Computed values

rhombohedral MgGeTe2 (space group R-3m) by hybrid DFT (HSE06) => computed band gap 0.64 eV
Sr2CuZn (space group Amm2) by DFT (PBEsol) => phonon-limited resistivity at 300 K 20.1 μΩ cm
hexagonal lithium peroxide (space group P-6m2) by AM05 => computed band gap 1.76 eV; vs experiment: LiO (P63/mmc): optical gap 3.0 eV (powder, 295 K, UV/Vis diffuse reflectance)
monoclinic Cs3Rb3Au2Br4 (space group C2/m) by DFT (r2SCAN) => mean distance from Rb to its 6 nearest neighbours 3.515 Å, mean distance from Cs to its 6 nearest neighbours 3.613 Å
tetragonal BeHg4Te5 (space group I-4) by DFT (PBEsol) => formation energy -0.18 eV per atom
monoclinic tritin tetroxide (space group P2_1/c), uniaxial strain ∥ [001]: +2% by rVV10 (remark: without LO-TO splitting) => highest zone-center phonon 646 cm⁻¹; vs experiment: Sn3O4 (monoclinic, P21/c): highest zone-centre phonon 700 cm⁻¹ (film, 295 K, Raman)
NbCoGa2 (space group P4/mmm) by hybrid DFT (HSE06) => elastic constant C13 110.4 GPa, elastic constant C33 226.0 GPa, elastic constant C44 102.8 GPa, largest spin moment on one atom 1.339 μB, Poisson's ratio (Hill average) 0.271, longitudinal speed of sound in a polycrystal 5.505 km/s
trigonal ZrVSe2Te2 (space group P3m1) by rVV10 => lowest optical phonon at the zone centre (negative if imaginary) 25.61 cm⁻¹
KLaSe2 (space group R-3m) by WC => volume 31.6 Å³ per atom
tetragonal Cs2PbH4 (space group I4/mmm) by revTPSS => computed smallest direct gap 0.499 eV
orthorhombic Ga3AsP2 (space group Cmc2_1) by DFT (PBEsol) => formation energy -0.37 eV per atom
BaSnO3 (space group Cmcm) by DFT (PBEsol) => static dielectric constant 27.3; vs experiment: BaSnO3 (cubic perovskite, Pm-3m): static permittivity 18
half-Heusler TiIrSb (space group F-43m) by SCAN => volume 18.8 Å³ per atom
trigonal LaIrPoO6 (space group P312) by hybrid DFT (HSE06) => computed smallest direct gap 1.385 eV
tetragonal GaAl2P2As (space group I-4m2), (001)-plane biaxial strain: +4.5% by DFT (PBEsol) => computed band gap 0.93 eV
trigonal Ti2N2Se (space group P-3m1), constrained to the Hf2N2Se lattice by hybrid DFT (HSE06) => density of states within about 0.2 eV of the Fermi level 0.118 states/eV per atom